Calculated properties

| crystal | symmetry | system | measured | theory | remark | result |
|---|---|---|---|---|---|---|
| monoclinic LiCu$_3$Al$_4$O$_8$ | C2 | - | - | GGA-PBEsol | - | theoretical max. energy gap near E$_F$ 1.228 eV; theoretical HOMO-LUMO gap 1.228 eV |
| monoclinic MgSnO$_2$ | Pm | - | - | mBJ | - | theoretical max. energy gap near E$_F$ 2.082 eV; theoretical HOMO-LUMO gap 2.082 eV |
| tetragonal ordered In$_{0.5}$Al$_{0.5}$N | I-42d | Ga$_{\mathrm{Al}}$, 1 out of 10 | In0.5Al0.5N (alloy, wurtzite, P63mc): optical gap = 2.56 eV (film, sputtered on sapphire, degenerate n-type 10^20-10^21 cm-3, Burstein-Moss shifted) | HSE06@PBE | - | theoretical max. energy gap near E$_F$ 2.411 eV; theoretical HOMO-LUMO gap 2.411 eV |
| defect chalcopyrite CdIn$_2$Te$_4$ | - | - | band gap = 1.15 eV (293 K, indirect, unpolarized, optical absorption) | r2SCAN+D3(BJ)-ATM | - | theoretical max. energy gap near E$_F$ 1.373 eV; theoretical HOMO-LUMO gap 1.373 eV |
| monoclinic ordered Sc$_{0.75}$Al$_{0.25}$N | C2/m | Vac$_{\mathrm{Sc}}^{×}$ (site 2 of 2), simulation box of 32 atoms | - | GGA-PBE | - | theoretical max. energy gap near E$_F$ 0.845 eV; theoretical HOMO-LUMO gap 0.000 eV |
| Mg2Si | Fm-3m | Ge substituting for Si, 1 in 8 | undoped Mg2Si (Fm-3m): band gap = 0.8 eV (approximate value) | mBJ | - | theoretical max. energy gap near E$_F$ 0.528 eV; theoretical HOMO-LUMO gap 0.528 eV |
| monoclinic Sc$_2$GeSiO$_7$ | Cm | N$_{\mathrm{O}}$ (site 3 of 5), x_N = 14.3% | - | PBE0 | doubtful | theoretical max. energy gap near E$_F$ 3.352 eV |
| trigonal In$_2$AlP$_3$ | P3m1 | Vac$_{\mathrm{Al}}^{×}$, simulation box of 24 atoms | - | PBEsol+D3(BJ) | - | theoretical max. energy gap near E$_F$ 1.002 eV; theoretical HOMO-LUMO gap 0.000 eV |
| 2H-SiC | - | - | band gap = 3.33 eV (optical) | HSE | - | theoretical max. energy gap near E$_F$ 3.189 eV; theoretical HOMO-LUMO gap 3.189 eV |
| InGa2P3 | I-4m2 | - | - | mBJ | - | theoretical max. energy gap near E$_F$ 2.245 eV; theoretical HOMO-LUMO gap 2.245 eV |
| stishovite (SiO$_2$) | P4$_2$/mnm | Vac$_{\mathrm{Si}}^{×}$, simulation box of 24 atoms | undoped SiO2 (P42/mnm): optical gap = 8.75 eV (single crystal, 290 K, optical absorption threshold) | HSEsol | - | theoretical max. energy gap near E$_F$ 5.215 eV; theoretical HOMO-LUMO gap 0.000 eV; total magnetic moment per cell 4 μ_B; largest local magnetic moment (spin contribution) 0.489 μ_B |
| zinc-blende InP | F-43m | Cu$_{\mathrm{i}}^{×}$, simulation box of 32 atoms | undoped InP (sphalerite, F-43m): band gap = 1.35 eV (at Γ) | GGA-PBE | - | theoretical max. energy gap near E$_F$ 0.313 eV; theoretical HOMO-LUMO gap 0.000 eV |
| Ge3Si3N8 | Pm | - | - | HSEsol | - | theoretical max. energy gap near E$_F$ 4.824 eV; theoretical HOMO-LUMO gap 4.824 eV |
| rhombohedral Mg$_2$TiGeO$_6$ | R3 | Mg$_{\mathrm{Ti}}^{×}$, simulation box of 40 atoms | - | DFT-LDA | - | theoretical max. energy gap near E$_F$ 3.104 eV; theoretical HOMO-LUMO gap 0.000 eV |
| monoclinic TaNbO$_5$ | P2/m | vanadium replacing Ta, 1 out of 4 | - | rSCAN | - | theoretical max. energy gap near E$_F$ 1.740 eV; theoretical HOMO-LUMO gap 1.740 eV |
| GeSi2 | P-3m1 | neutral Si-on-Ge antisite, under +1% of biaxial strain in the (0001) plane ({111} on the underlying cubic axes), 24-atom cell | - | HSE | - | theoretical max. energy gap near E$_F$ 1.135 eV; theoretical HOMO-LUMO gap 1.135 eV |
| montroydite (HgO) | Pnma | N$_{\mathrm{O}}$, 1 out of 16 | undoped HgO (Pnma): band gap = 1.9 eV (powder) | DFT-LDA | - | theoretical max. energy gap near E$_F$ 0.429 eV; theoretical HOMO-LUMO gap 0.429 eV |
| trigonal In$_2$GaP$_2$As | P3m1 | - | - | PW91 | - | theoretical max. energy gap near E$_F$ 0.258 eV; theoretical HOMO-LUMO gap 0.258 eV |
| rhombohedral ScAlCO | R-3m | N$_{\mathrm{C}}$, 1 out of 8 | - | r²SCAN | - | theoretical max. energy gap near E$_F$ 0.755 eV; theoretical HOMO-LUMO gap 0.000 eV |
| α-Ge$_3$N$_4$ | - | - | - | r2SCAN+rVV10 | - | theoretical max. energy gap near E$_F$ 2.476 eV; theoretical HOMO-LUMO gap 2.476 eV |
| 2H-MoSe$_2$ | - | Se$_{\mathrm{Mo}}^{×}$, simulation box of 24 atoms | undoped MoSe2 (P63/mmc): band gap = 1.1 eV (indirect) | HSE | doubtful | theoretical max. energy gap near E$_F$ 0.471 eV; total magnetic moment per cell 0.500 μ_B; largest local magnetic moment (spin contribution) 0.178 μ_B |
| monoclinic ordered Zr$_{0.25}$Ti$_{0.75}$O$_2$ | Pm | - | - | r2SCANh | - | theoretical max. energy gap near E$_F$ 4.259 eV; theoretical HOMO-LUMO gap 4.259 eV |
| monoclinic ordered Ga$_{0.8}$Al$_{0.2}$P$_{0.6}$As$_{0.4}$ | Cm | Vac$_{\mathrm{P}}^{×}$ (next to 2 Al and 2 Ga), simulation box of 30 atoms | - | r²SCAN | doubtful: the moment doesn't fit the electron count, so bands are partly filled on this k-mesh | theoretical max. energy gap near E$_F$ 0.270 eV; theoretical HOMO-LUMO gap 0.000 eV |
| tetragonal InAs | I-4m2 | ε$_{biaxial}$ = -3%, strain plane (001) | unstrained InAs (cubic, F-43m): band gap = 0.35 eV (293 K) | HSE06+D3(BJ)-ATM | - | theoretical max. energy gap near E$_F$ 0.444 eV; theoretical HOMO-LUMO gap 0.444 eV |